Calculated properties

Compound, Space group, System, Method, Remark, Result, measured
Bi2CdS4, C2/m, r2SCAN+rVV10 optimized structure, G₀W₀@HSE06, -, calculated least direct gap 2.29 eV, -
orthorhombic gadolinium orthoferrite, -, -, optB86b-vdW, -, spin moment of Gd 6.79 μB; spin moment of Fe 3.51 μB, -
Ni3B, Pnma, -, AM05, -, formation energy -0.31 eV per atom, "formation enthalpy -88.9 kJ/mol, or -0.23 eV/atom (orthorhombic, 298 K)"
Zr5Ge3, P63/mcm, -, BEEF-vdW, -, formation energy -0.78 eV per atom, -
Ruddlesden-Popper strontium orthotitanate, I4/mmm, -, revPBE, the highest polar mode's, TO phonon at Γ 499 cm⁻¹, -
orthorhombic LaInO3, Pnma, on the r2SCAN structure, QSGW, -, calculated band gap 5.85 eV, -
RbCuZrS3, Cmcm, -, revPBE, -, lattice constant a 3.816 Å; lattice constant b 15.293 Å; lattice constant c 9.925 Å, "a = 3.76 Å (single crystal, 293 K, single-crystal X-ray diffraction, on the paper's own axes)"
trippkeite copper(II) metaarsenite, -, -, "BEEF-vdW, Reuss's bound, as under hydrostatic pressure", -, bulk modulus 11 GPa, -